{"formula": "ordered ZnTe0.5S0.5", "sg": "Cm", "xc": "r2SCAN meta-GGA", "cell volume per atom [A^3/atom]": 23.8}
{"formula": "rhombohedral perovskite BiAlO3", "xc": "r2SCAN meta-GGA", "cell volume per atom [A^3/atom]": 11.1}
{"formula": "alpha-zirconium tungstate", "xc": "r2SCANh", "cell volume per atom [A^3/atom]": 17.6, "experiment": "volume = 17.44 Å³/atom (diffraction)"}
{"formula": "CaMgGe2O6", "sg": "C2/c", "xc": "r2SCAN meta-GGA", "cell volume per atom [A^3/atom]": 11.9}
{"formula": "NbO(AsO4)", "sg": "P4/nmm", "xc": "r2SCAN meta-GGA", "cell volume per atom [A^3/atom]": 13.0}
{"formula": "Ni4GaGe3", "sg": "Pmc21", "xc": "r2SCAN+rVV10", "cell volume per atom [A^3/atom]": 13.1}
{"formula": "chalcopyrite cadmium silicon arsenide", "xc": "r2SCAN meta-GGA", "cell volume per atom [A^3/atom]": 23.9}
{"formula": "La2Pt3P", "sg": "Fmmm", "xc": "r2SCAN meta-GGA", "cell volume per atom [A^3/atom]": 22.1}
{"formula": "MgZn7O8", "sg": "P3m1", "xc": "r2SCAN+rVV10", "cell volume per atom [A^3/atom]": 11.7}
{"formula": "TaSb3O8", "sg": "Pc", "xc": "r2SCAN meta-GGA", "cell volume per atom [A^3/atom]": 13.3}
{"formula": "Cu3SbTe4", "sg": "I-42m", "xc": "r2SCAN meta-GGA", "cell volume per atom [A^3/atom]": 27.9}
{"formula": "Sr3Fe2MoO9", "sg": "P-3c1", "xc": "r2SCAN+U", "cell volume per atom [A^3/atom]": 12.3}